DFT results

With HSE06+D3(BJ), we obtain for As4Se2S3 in C2/c (-1.2% strain applied along the [100] axis) a photon energy at which the absorption coefficient reaches 10 μm⁻¹ of 2.198 eV, a reflectance at 589 nm of 32.90 %, a refractive index at 589 nm of 3.671, a refractive index at 193 nm of 2.068 and an extinction coefficient at 193 nm of 1.856.
With MACE-MPA-0 (machine-learned potential), we obtain for the Nb-Ta-Mo compound Nb4Ta3Mo2 in P-3m1 (remark: without LO-TO splitting) a top zone-centre optical mode of 212 cm⁻¹.
Calculations on the Nb-W compound NbW7 in P4/mmm (+2.4% strain applied along the [110] axis) with DFT-PBEsol yield a V/N of 16.0 Å3/atom.
With DFT (LDA), we obtain for Ru2IrO6 in P-3m1 a V/N of 9.1 Å3/atom.
Calculations on C2HCl5 in Pnma (+1.6% strain applied along the [001] axis) with r2SCAN+D4 yield a theoretical band-gap energy of 4.87 eV.
Calculations on LiS2 (lithium sulfide) in Pa-3 with r2SCAN-L yield a density of states within about 0.4 eV of the Fermi energy of 0.930 states/eV per atom.
Calculations on the Ti-Nb-Mo-Co compound TiNbMoCo in Imm2 with DFT-PBEsol yield a transverse sound velocity v_t of the polycrystalline aggregate of 2.768 km s⁻¹ and a Debye temperature derived from elastic moduli of 378.9 K.
Calculations on Tl2O6BrCl in R3m with rSCAN (remark: doubtful: it includes the strain energy of another functional's geometry) yield an E_f of -0.32 eV atom⁻¹.
Calculations on NaAgMnH6 (sodium silver manganese hydride) in F-43m with hybrid DFT (HSE06) yield a theoretical band-gap energy of 2.25 eV.
With PET-OMat-S (machine-learned potential), we obtain for La2NiAl4Ge2 (lanthanum nickel aluminum germanide) in I4/mmm (-1.2% isotropic strain within the (100) plane) an E(ε) − E(0) of 2.987 meV atom⁻¹ and an average in-plane stress (tensile positive) of -2.026 GPa.
With DFT (r2SCAN), we obtain for WTiSi2 (tungsten titanium silicide) in Pmn21 (-1.2% isotropic strain within the (010) plane) a cell length a of 3.934 angstrom, a unit-cell edge length b of 6.096 angstrom, a c-axis length of 4.756 angstrom, a crystallographic density D_x of 8.381 g cm⁻³, a mean NN distance of 2.483 angstrom and a minimum first-shell coordination distance d_min of W of 2.476 angstrom.
Calculations on MgHg2Zn2Te5 in R3m with hybrid DFT (HSE06) yield a theoretical band-gap energy of 1.03 eV.
With PBEsol+DMFT, we obtain for the Cd-Ru-Ga compound CdRuGa in Cmcm a largest screened d-shell local moment in the paramagnetic phase of 0.086 μ_B, a largest instantaneous d-shell magnetic moment of 1.421 μ_B and a QP mass enhancement of 1.164.
With DFT-PBEsol, we obtain for In2Al5As6Sb in R3m an E_f of -0.29 eV atom⁻¹.
With DFT (r2SCAN), we obtain for BaCu3O4 (barium copper oxide) in Cmmm a distance from barium to the furthest atom in its first coordination sphere of 2.807 angstrom.
With DFT (r2SCAN), we obtain for the Ba-Ag-Zn compound BaAgZn2 in R-3m a density of states within about 0.2 eV of the Fermi energy of 0.628 states/eV per atom and a mean Fermi speed of 5.334 10⁵ m/s.
With vdW-DF3-opt1, we obtain for wurtzite HgS in P63mc a V/N of 25.9 Å3/atom. As measured, HgS (F-43m) has a volume of 25.05 Å³/atom (diffraction).
With DFT (r2SCAN), we obtain for Mg2Ge3 (magnesium germanide) in C2/m a V/N of 19.3 Å3/atom.
Calculations on the Mn-V-Cr compound MnV5Cr2 in I4/mmm with SevenNet-l3i5 (machine-learned potential) yield a bulk elastic modulus of 221 GPa.
Calculations on zinc fluorozirconate in R-3m (in the unit cell of CdZrF6) with DFT-PBEsol yield a mean NN distance of 2.062 angstrom and an average Zn-site bond length (6 nearest neighbors) of 2.158 angstrom.
Calculations on the W-Ru-Pt compound W2RuPt in Pmmm with hybrid DFT (HSE06) yield a theoretical band-gap energy of 0.00 eV.
With DFT (r2SCAN), we obtain for Na2LaYS4 (sodium lanthanum yttrium sulfide) in I-4m2 an average electron effective mass of 0.45 m₀.
Calculations on Sc2AsSb in R-3m with mBEEF yield an E_f of -1.24 eV atom⁻¹.
With DFT (r2SCAN), we obtain for Ce2O2Cl5 in Cmmm a V/N of 27.1 Å3/atom.
With DFT-PBEsol, we obtain for 2H-CuAlO2 in P63/mmc (+0.5% biaxial strain in the (10-10) plane) an E(ε) − E(0) of 0.549 meV atom⁻¹ and an average in-plane stress (tensile positive) of 2.368 GPa.
Calculations on Al7P6Sb in Cm (+0.75% strain applied along the [010] axis) with PET-OMat-S (machine-learned potential) yield a V/N of 22.0 Å3/atom.
With DFT (r2SCAN), we obtain for Zr5TaGe4 (zirconium tantalum germanide) in P4/m (+1% isotropic strain within the (001) plane) a lattice strain perpendicular to the (001) planes of -0.863 %.
With r2SCAN+D3(BJ), we obtain for tungsten(IV) sulfide in P-6m2 (pressure: 4.5 GPa) a m_h* (harmonic average over directions) of 0.766 m₀. Measurements on WS2 (single-layer 2H, P63/mmc) find a hole mass of 0.45 m_e (monolayer, doped, 85 K, ARPES).
With hybrid DFT (HSE06), we obtain for niobium(II) oxide in P4/nmm (in the unit cell of VO) a theoretical band-gap energy of 0.00 eV. When unstrained NbO (Pm-3m) is measured, the band gap is 0 eV (a metal, no gap).
Calculations on CuNb2Sb3 (copper niobium antimonide) in P-4m2 with DFT-PBEsol yield a density of states within about 0.2 eV of the Fermi energy of 0.582 states/eV per atom, a Hill shear modulus of 82.44 GPa, a Hill-averaged Young's modulus of 205.5 GPa, an elastic constant C11 of 207.4 GPa, an elastic constant C12 of 106.8 GPa and an elastic constant C13 of 85.13 GPa.
With DFT-PBEsol, we obtain for In6P3AsSb2 in P3m1 (+2% strain applied along the [0001] axis) a V/N of 29.1 Å3/atom.
With mBEEF, we obtain for the Ag-Al compound Ag4Al3 in I4mm ((001) in-plane biaxial strain of +2.4%, no out-of-plane cell relaxation) (remark: doubtful) a density of states within about 0.2 eV of the Fermi energy of 0.395 states/eV per atom.